When RbNaHgCl4 (P21) is calculated with r²SCAN+rVV10, the V/N is 28.3 Å³/atom.
We ran r²SCAN on KCo4O8 (I4/m) and found that its V/N is 9.7 Å³/atom.
We ran r²SCAN+rVV10 on CuMnO2F2 (Cmmm) and found that its V/N is 11.1 Å³/atom.
When PtTiS2 (R-3m) is calculated with r²SCAN, the V/N is 17.5 Å³/atom.
We ran GGA-PBEsol on K3Au2F9 (C2/m) and found that its V/N is 18.4 Å³/atom.
When Y8Th3Co6Cd2 (Cm) is calculated with GGA-PBE, the V/N is 24.0 Å³/atom.
We ran r²SCAN on La10Bi5I2 (Cm) and found that its V/N is 33.4 Å³/atom.
When Pb2CdO2Br2 (Cmc21) is calculated with r²SCAN+rVV10, the V/N is 24.0 Å³/atom.
We ran PBE0 on beryllium carbonate (Ama2) and found that its V/N is 10.4 Å³/atom.
We ran PBE0 on barium difluoride (P4/nmm) and found that its V/N is 18.4 Å³/atom. As measured, BaF2 (Fm-3m) has a volume of 19.86 Å³/atom (diffraction).
We ran r²SCAN+U on Sr5FeCr2O8 (Pmmm) and found that its V/N is 14.6 Å³/atom.
When Zr2AuAl3 (P63/mmc) is calculated with r²SCAN, the V/N is 17.6 Å³/atom.
We ran r²SCAN on Cs4Ag5O10 (P2/m) and found that its V/N is 20.8 Å³/atom.
We ran r²SCAN on CsK2LiSe4 (Ccce) and found that its V/N is 35.2 Å³/atom.
We ran GGA-PBE on CaCo2P2 (I4/mmm) and found that its V/N is 14.2 Å³/atom.
When HfGeTe4 (Cmc21) is calculated with r²SCAN+rVV10, the V/N is 29.7 Å³/atom. Experiment gives HfGeTe4 (Cmc21) a volume of 29.03 Å³/atom (290 K, diffraction).
When Na3Tl (Pm-3n) is calculated with r²SCAN, the V/N is 29.6 Å³/atom.
We ran r²SCAN on cubic Laves phase CaPd2 and found that its V/N is 18.8 Å³/atom.
When SrAlO(BO3) (P212121) is calculated with r²SCAN, the V/N is 11.4 Å³/atom.
When PtGa2MoO6 (Cmmm) is calculated with HSE, the V/N is 10.5 Å³/atom.
When Ni4H (P-43m) is calculated with r²SCAN, the V/N is 9.1 Å³/atom.
When Cs3AuPb2Ge2 (Pmmn) is calculated with r²SCAN+rVV10, the V/N is 38.8 Å³/atom.
When K5Fe2P4 (C2) is calculated with r²SCAN, the V/N is 28.4 Å³/atom.
We ran r²SCAN on Ba3RhO5 (P4/mmm) and found that its V/N is 16.6 Å³/atom.
When Fe4MoO8 (P63mc) is calculated with r²SCAN+U, the V/N is 11.1 Å³/atom.
When Hf2MnCo3 (R-3m) is calculated with GGA-PBE, the V/N is 13.9 Å³/atom.
We ran r²SCAN on CeAuGa (Imm2) and found that its V/N is 22.5 Å³/atom.
We ran r²SCAN+rVV10 on Pd3S4Cl2 (C2/m) and found that its V/N is 20.2 Å³/atom.
When FeUN2Br2 (Cmcm) is calculated with r²SCAN+rVV10, the V/N is 19.3 Å³/atom.
When inverse trirutile Cr2MoO6 is calculated with GGA-PBE, the V/N is 10.4 Å³/atom.
When YbMg2Sb2 (P-3m1) is calculated with r²SCAN+rVV10, the V/N is 27.5 Å³/atom. Experimentally, it has a volume of 28.24 Å³/atom (diffraction).
When ArSi3O6 (R-3m) is calculated with r²SCAN, the V/N is 15.3 Å³/atom.